| formula | space group | case | functional | remark | result | measured |
|---|---|---|---|---|---|---|
| orthorhombic CrNi2 | Fmmm | - | DFT (PBEsol) | - | cell volume per atom 10.6 A^3/atom | - |
| tetragonal NbRuCu | I4mm | - | DFT (PBEsol) | - | elastic stiffness constant C13 157.2 GPa; elastic stiffness constant C33 359.4 GPa; elastic stiffness constant C44 79.41 GPa; Poisson's ratio (Hill) 0.376 | - |
| RbSrSb | P63/mmc | - | DFT (r2SCAN) | - | lowest q = 0 optical phonon frequency ν_opt (minus sign if imaginary) 64.59 cm-1 | - |
| Ru3AgCo3 | R3m | - | DFT (PBEsol) | - | ρ_calc 11.05 g cm⁻³; avg. NN distance rNN 2.508 Å; unit-cell parameter a 2.615 Å; lattice parameter c 44.74 Å; average distance from the Ag site to its 12 nearest neighbors 2.743 Å | - |
| tetragonal TaFeNi2 | P4/mmm | - | r2SCAN+SOC | - | net magnetic moment μ 0.23 μB/atom | - |
| SiO2 | Cc | - | DFT (r2SCAN) | - | me* 0.55 mₑ | SiO2 (amorphous): electron mass 0.5 m_e (film, tunnelling effective mass, thermally grown thin oxide, Fowler-Nordheim tunnelling) |
| monoclinic TaMo3SSe7 | Pm | - | r2SCAN+D3(BJ) | - | ΔEf -0.82 eV/atom | - |
| trigonal Tl2LiTiCl6 | P-3m1 | in the unit cell of K2LiTiCl6 | DFT (PBEsol) | - | density of states within about 0.2 eV of the Fermi energy 0.601 states/eV per atom; spin polarisation of the electronic states near the Fermi level 100 %; maximum local spin moment 0.808 μB | - |
| monoclinic LaIn2BiSe4 | P2/m | - | DFT (r2SCAN) | - | median optical transition energy 3.009 eV | - |
| hexagonal TiPdGe | P-62m | - | optB88-vdW | - | calculated band-gap energy 0.00 eV | - |
| orthorhombic C4H16Cl6N2Pt | Immm | - | r2SCANh | - | calculated band-gap energy 3.41 eV | - |
| monoclinic Au2HgSiSTe3 | Cm | - | SevenNet-0 (machine-learned potential) | without LO-TO splitting | highest phonon wavenumber at q = 0 (without LO–TO splitting) 470 cm-1 | - |
| IrCo3Ni | Imm2 | - | HLE17 | - | density of states within about 0.4 eV of the Fermi energy 1.077 states/eV per atom; maximum local spin moment 1.826 μB | - |
| orthorhombic La2NiSb | Pnma | - | SevenNet-0 (machine-learned potential) | - | bulk modulus 56 GPa | - |
| rhombohedral LiSc2BiO6 | R3 | ordered R3 structure with 100% unlike-atom pairs | MACE-MPA-0 (machine-learned potential) | - | cell volume per atom 12.6 A^3/atom | - |
| orthorhombic MoP2 | Cmc2_1 | -0.8% biaxial strain parallel to (001) | SG4 | - | density of states within about 0.2 eV of the Fermi energy 0.160 states/eV per atom; strain energy Es 2.351 meV atom⁻¹; ⟨σ∥⟩ (tension positive) -3.229 GPa | - |
| tetragonal AuBGeS4 | I-4 | in the unit cell of AgBGeS4 | MS0 | - | direction-averaged hole mass mh (harmonic mean) 1.563 mₑ | - |
| trigonal Sr6IrO | P-31m | uniaxial strain ε = +1.6% along [0001] | HISS | - | calculated band-gap energy 0.00 eV | - |
| monoclinic PdCdCu3 | C2/c | - | MACE-MPA-0 (machine-learned potential) | without LO-TO splitting | highest phonon wavenumber at q = 0 (without LO–TO splitting) 214 cm-1 | - |
| monoclinic KBe2F5 | C2 | - | mBJ | - | calculated band-gap energy 12.37 eV | - |
| trigonal MnSe | P-3m1 | - | rev-vdW-DF2 | not the ground state | ρ_calc 5.621 g cm⁻³; avg. NN distance rNN 2.374 Å; unit-cell parameter a 3.770 Å; lattice parameter c 6.427 Å; average distance from the Mn site to its 4 nearest neighbors 2.386 Å | MnSe (cubic, Fm-3m): density 5.45 g/cm³ (298 K) |
| orthorhombic Hg3MgS2Se2 | Cmm2 | - | B1WC | - | threshold energy for strong absorption (10 per micrometer) 2.400 eV; reflectivity R(λ = 589 nm) 23.48 %; refractive index at 589 nm 2.843; extinction coefficient at 589 nm 0.306; refractive index at 193 nm 2.208; extinction coefficient at 193 nm 1.334 | - |
| trigonal CoAg4Cu5 | P3m1 | - | DFT (r2SCAN) | - | net magnetic moment μ 0.19 μB/atom | - |
| tetragonal Rh3Ni3Ru2Al8 | P4/mmm | ordered P4/mmm structure with 83% unlike-atom pairs | DFT (PBEsol) | - | ΔEf -0.82 eV/atom | - |
| Mn3Sn | Fm-3m | - | PBEsol+SOC | not the ground state | density of states within about 0.2 eV of the Fermi energy 1.230 states/eV per atom; maximum local spin moment 2.566 μB; maximum absolute m_orb over all atomic sites 0.016 μB | Mn3Sn (P63/mmc): ordered moment 2.54 μB (single crystal, for Mn, single-crystal neutron diffraction at 300 K) |
| monoclinic Ta2O5 | C2/m | pressurized to 12 GPa | DFT-LDA | - | calculated band-gap energy 2.13 eV | Ta2O5 (phase not stated) at ambient pressure: band gap 3.9 eV |
| α-nitrogen (N) | - | under +1.5% shear between [001] and [110] | vdW-DF | doubtful | direction-averaged hole mass mh (harmonic mean) 8.030 mₑ | - |
| tetragonal La2RuTiO6 | P4/mmm | - | DFT (r2SCAN) | - | ρ_calc 7.036 g cm⁻³; avg. NN distance rNN 2.102 Å; unit-cell parameter a 3.979 Å; lattice parameter c 7.790 Å; average distance from the La site to its 9 nearest neighbors 2.773 Å | - |
| tetragonal MgMnSn | P4/nmm | AFM stacking of FM (100) layers | DFT (r2SCAN) | - | calculated band-gap energy 0.00 eV | - |
| YGa2 | I41/amd | - | GAM | - | cell volume per atom 21.4 A^3/atom | YGa2 (P6/mmm): volume 21.10 Å³/atom (diffraction) |
| trigonal HgPbSe | P3m1 | - | DFT (PBEsol) | - | ρ_calc 9.513 g cm⁻³; avg. NN distance rNN 2.964 Å; lattice parameter c 5.307 Å; average distance from the Pb site to its 6 nearest neighbors 3.050 Å | - |
| orthorhombic PbHfO3 | Ima2 | - | DFT (r2SCAN) | - | direction-averaged hole mass mh (harmonic mean) 1.338 mₑ | - |